Calculated properties

We ran r2SCAN+D3(BJ) on monoclinic TeSO$_{4}$ (space group C2/c, monoclinic) (at 2 GPa) (remark: doubtful) and found that its CBM effective mass is 1.38 m_0.

Experiment gives unstrained GdBi2O4Cl (P4/mmm) a = 3.876, c = 8.922 Å (powder, diffraction). We ran PBEsol on tetragonal GdBi$_{2}$O$_{4}$Cl (space group P4/mmm, tetragonal) (-2% biaxial strain in the (001) plane) and found that its a is 3.790 Å, its lattice parameter c is 9.011 Å, its mass density is 8.656 g/cc, its mean nearest-neighbour distance is 2.367 Å, its shortest Bi nearest-neighbour distance is 2.210 Å and its first-shell Bi bond distance (max.) is 2.210 Å.

We ran optB88-vdW on triclinic C$_{14}$H$_{18}$Br$_{2}$N$_{2}$Pd (space group P-1, triclinic) (remark: doubtful) and found that its CBM effective mass is 5.60 m_0.

When V4Co5P5 (space group I-4) is calculated with r2SCAN, the computed bandgap is 0.78 eV.